Q: What does r2SCAN meta-GGA give for Mg3WN3 [Cmcm]?
A: The lattice constant a is 8.421 Å, the lattice constant b is 8.607 Å, the lattice constant c is 4.435 Å, the density is 6.173 g/cm³ and the mean distance to the nearest neighbour is 2.030 Å.

Experiment gives Cs2AgBiCl6 (Fm-3m) a = 10.793 Å (293 K, diffraction).
Task: estimate the r2SCAN meta-GGA result for Cs₂AgBiCl₆ double perovskite [Fm3̄m].
Answer: lattice constant a 10.80 Å, density 4.189 g/cm³ and mean distance to the nearest neighbour 2.921 Å

Task: estimate the r2SCAN meta-GGA result for Ge₈SiC [Imm2] (-3.6% biaxial strain in the (001) plane).
Answer: lattice constant a 3.701 Å, lattice constant b 3.704 Å, lattice constant c 27.97 Å, density 5.380 g/cm³, mean distance to the nearest neighbour 2.295 Å and shortest distance from C to its first shell of neighbours 2.137 Å

Task: estimate the r2SCAN meta-GGA result for Ti₃Fe₂Pd [P4/mmm].
Answer: lattice constant a 2.890 Å, lattice constant c 9.802 Å, density 7.335 g/cm³, mean distance to the nearest neighbour 2.575 Å and mean distance from Ti to its 8 nearest neighbours 2.621 Å

Q: What does r2SCAN+rVV10 give for BiSb3STe5 [R3m]?
A: The lattice constant a is 4.250 Å, the lattice constant c is 60.63 Å, the density is 6.535 g/cm³ and the mean distance to the nearest neighbour is 2.985 Å.

Task: estimate the r2SCAN meta-GGA result for Mg2Cd3Se2Te3 [Imm2].
Answer: lattice constant a 4.493 Å, lattice constant b 4.498 Å, lattice constant c 31.53 Å, density 4.830 g/cm³, mean distance to the nearest neighbour 2.713 Å and shortest distance from Mg to its first shell of neighbours 2.612 Å

Q: What does r2SCAN meta-GGA give for InGa₃PSb₃ [P3m1] (-1% uniaxial strain along [1-100])?
A: The lattice constant a is 4.254 Å, the lattice constant c is 14.21 Å, the density is 5.334 g/cm³, the mean distance to the nearest neighbour is 2.595 Å, the shortest distance from Sb to its first shell of neighbours is 2.624 Å and the longest distance from Sb to its first shell of neighbours is 2.741 Å.

Task: estimate the HSE06 hybrid DFT result for KLi₂F₃ [Immm] (+0.8% biaxial strain in the (010) plane).
Answer: lattice constant a 3.502 Å, lattice constant b 4.023 Å, lattice constant c 9.997 Å, density 2.594 g/cm³, mean distance to the nearest neighbour 2.050 Å and shortest distance from K to its first shell of neighbours 2.667 Å

Q: What does r2SCAN meta-GGA give for WCuAl [P3112]?
A: The lattice constant a is 4.813 Å, the lattice constant c is 6.373 Å, the density is 10.69 g/cm³ and the mean distance to the nearest neighbour is 2.632 Å.

Q: What does r2SCAN meta-GGA give for CsRb3K2As2 [P3m1] (-1% uniaxial strain along [0001])?
A: The lattice constant a is 5.913 Å, the lattice constant c is 10.94 Å, the density is 3.095 g/cm³, the mean distance to the nearest neighbour is 3.514 Å, the shortest distance from As to its first shell of neighbours is 3.414 Å and the longest distance from As to its first shell of neighbours is 3.886 Å.

Task: estimate the r2SCAN meta-GGA result for BaAu2GaIn [F222] (remark: doubtful: the k-mesh, or the interpolation on it, may be too coarse).
Answer: lattice constant a 6.559 Å and lattice constant b 6.509 Å

Task: estimate the DFT (PBEsol) result for Mn2W [C2/m].
Answer: lattice constant a 9.446 Å, lattice constant b 2.963 Å, lattice constant c 5.644 Å, density 13.01 g/cm³, mean distance to the nearest neighbour 2.486 Å and β of the conventional cell 108.3 °

Q: What does r2SCAN+rVV10 give for Mo₂CrS₂Se₄ [P3m1] (-2% biaxial strain in the (0001) plane) (remark: not the ground state; doubtful)?
A: The lattice constant a is 3.160 Å, the lattice constant c is 19.92 Å, the density is 6.014 g/cm³, the mean distance to the nearest neighbour is 2.439 Å, the shortest distance from Mo to its first shell of neighbours is 2.501 Å and the longest distance from Mo to its first shell of neighbours is 2.501 Å.

Task: estimate the DFT (PBEsol) result for Y₅B [C2/m].
Answer: lattice constant a 6.166 Å, lattice constant b 3.534 Å, lattice constant c 15.18 Å, density 4.614 g/cm³, mean distance to the nearest neighbour 3.036 Å and mean distance from B to its 6 nearest neighbours 2.579 Å

Task: estimate the r2SCAN meta-GGA result for Sc6NiRu2Ir3 [C2/m] (+1% uniaxial strain along [010]).
Answer: lattice constant a 8.993 Å, lattice constant b 6.482 Å, lattice constant c 7.114 Å, density 9.355 g/cm³, mean distance to the nearest neighbour 2.764 Å and shortest distance from Ir to its first shell of neighbours 2.764 Å

Q: What does rVV10 give for HSbS₂ [C2/m]?
A: The lattice constant a is 14.62 Å, the lattice constant b is 3.997 Å, the lattice constant c is 5.966 Å, the density is 3.585 g/cm³, the mean distance to the nearest neighbour is 1.911 Å and the β of the conventional cell is 96.71 °.

Task: estimate the r2SCAN meta-GGA result for KBiS₂ [P3̄m1].
Answer: lattice constant a 4.096 Å, lattice constant c 7.589 Å, density 4.702 g/cm³ and mean distance to the nearest neighbour 2.947 Å

As measured, Bi2S3 (Pnma) has a = 11.316, b = 3.971, c = 11.178 Å (diffraction, on the paper's own axes) and a density of 6.82 g/cm³.
Q: What does r2SCAN+D3(BJ) give for bismuthinite (Bi2S3) [Pnma]?
A: The lattice constant a is 11.36 Å, the lattice constant b is 3.982 Å, the lattice constant c is 11.07 Å, the density is 6.822 g/cm³, the mean distance to the nearest neighbour is 2.653 Å and the mean distance from S to its nearest neighbour is 2.662 Å.

In the lab, Mg3V2O8 (Cmce) shows a = 6.062, b = 11.44, c = 8.315 Å (powder, 298 K, X-ray diffraction, on the paper's own axes) and a density of 3.473 g/cm³ (orthorhombic, calculated from unit cell, X-ray).
Task: estimate the r2SCAN meta-GGA result for Mg₃V₂O₈ [Cmce].
Answer: lattice constant a 6.032 Å, lattice constant b 11.44 Å, lattice constant c 8.290 Å, density 3.516 g/cm³, mean distance to the nearest neighbour 1.788 Å and shortest distance from Mg to its first shell of neighbours 2.019 Å

Task: estimate the r2SCAN meta-GGA result for In₆PAs₅ [C222].
Answer: lattice constant a 6.075 Å, lattice constant b 18.22 Å, lattice constant c 6.075 Å, density 5.406 g/cm³, mean distance to the nearest neighbour 2.613 Å and mean distance from As to its 4 nearest neighbours 2.641 Å

Task: estimate the r2SCAN meta-GGA result for Ba₂CuAu [P6₃/mmc].
Answer: lattice constant a 4.619 Å, lattice constant c 16.59 Å, density 5.800 g/cm³, mean distance to the nearest neighbour 3.017 Å, shortest distance from Au to its first shell of neighbours 2.667 Å and longest distance from Au to its first shell of neighbours 2.667 Å

Experimentally, CuAlTe2 (chalcopyrite, I-42d) at ambient pressure has a density of 5.47 g/cm³ (298 K).
Q: What does r2SCAN+D3(BJ) give for CuAlTe₂ [Pm] (at 1 GPa)?
A: The lattice constant a is 4.062 Å, the lattice constant b is 4.057 Å, the lattice constant c is 6.107 Å, the density is 5.706 g/cm³, the mean distance to the nearest neighbour is 2.627 Å and the shortest distance from Al to its first shell of neighbours is 2.629 Å.

Q: What does rVV10 give for Hg₃Sb₂Br₂ [P1̄]?
A: The lattice constant a is 4.711 Å, the lattice constant b is 6.527 Å, the lattice constant c is 8.792 Å, the density is 6.734 g/cm³, the mean distance to the nearest neighbour is 2.683 Å and the mean distance from Br to its nearest neighbour is 2.622 Å.

Q: What does r2SCAN meta-GGA give for Ca₂Co₄B₄ON [Cmmm] (-2.4% uniaxial strain along [100])?
A: The lattice constant a is 4.762 Å, the lattice constant b is 10.39 Å, the lattice constant c is 4.894 Å, the density is 5.338 g/cm³, the mean distance to the nearest neighbour is 1.818 Å and the shortest distance from O to its first shell of neighbours is 1.567 Å.

Q: What does HSE06 hybrid DFT give for Sr₃MoO₆ [C2/m] (remark: doubtful: two programs disagree under PBEsol)?
A: The lattice constant a is 10.08 Å and the lattice constant b is 5.897 Å.

Task: estimate the DFT (PBEsol) result for Sb₂Te₂SeS [P1̄].
Answer: lattice constant a 7.307 Å, lattice constant b 7.557 Å, lattice constant c 7.787 Å, density 5.887 g/cm³ and mean distance to the nearest neighbour 2.617 Å

Q: What does r2SCAN meta-GGA give for In4AsSb3 [I-42m]?
A: The lattice constant a is 6.447 Å, the lattice constant c is 12.88 Å, the density is 5.582 g/cm³, the mean distance to the nearest neighbour is 2.732 Å and the mean distance from In to its 4 nearest neighbours is 2.792 Å.

Task: estimate the r2SCAN+D3(BJ) result for TiNBr [R-3m].
Answer: lattice constant a 3.428 Å, lattice constant c 28.39 Å, density 4.888 g/cm³, mean distance to the nearest neighbour 2.248 Å and mean distance from Ti to its 4 nearest neighbours 2.011 Å

Experiment gives Cd (P63/mmc) a = 2.97, c = 5.61 Å (hcp, 298 K) and a density of 8.642 g/cm³ (hexagonal, 293 K).
Q: What does r2SCAN meta-GGA give for hcp Cd [P6₃/mmc]?
A: The lattice constant a is 2.961 Å, the lattice constant c is 5.800 Å, the density is 8.479 g/cm³, the mean distance to the nearest neighbour is 2.961 Å, the shortest distance from Cd to its first shell of neighbours is 2.961 Å and the longest distance from Cd to its first shell of neighbours is 3.366 Å.

Q: What does HSE06+D3 give for Bi₂STeCl₂ [P3m1] (-1% uniaxial strain along [0001])?
A: The lattice constant a is 4.140 Å, the lattice constant c is 12.51 Å, the density is 5.798 g/cm³, the mean distance to the nearest neighbour is 2.871 Å, the shortest distance from S to its first shell of neighbours is 2.728 Å and the longest distance from S to its first shell of neighbours is 2.728 Å.

Experiment gives SeOF2 (Pca21) a = 5.65, b = 7.46, c = 6.24 Å (diffraction, on the paper's own axes).
Task: estimate the r2SCAN+D3(BJ) result for SeOF₂ [Pca2₁] (at 4 GPa).
Answer: lattice constant a 5.221 Å, lattice constant b 7.073 Å, lattice constant c 5.840 Å, density 4.095 g/cm³, mean distance to the nearest neighbour 1.683 Å and shortest distance from F to its first shell of neighbours 1.728 Å

Task: estimate the r2SCAN meta-GGA result for In₂ZrF₆ [C2/m] (-1% uniaxial strain along [100]).
Answer: lattice constant a 6.802 Å, lattice constant b 7.631 Å, mean distance to the nearest neighbour 2.123 Å, shortest distance from In to its first shell of neighbours 2.498 Å and longest distance from In to its first shell of neighbours 2.564 Å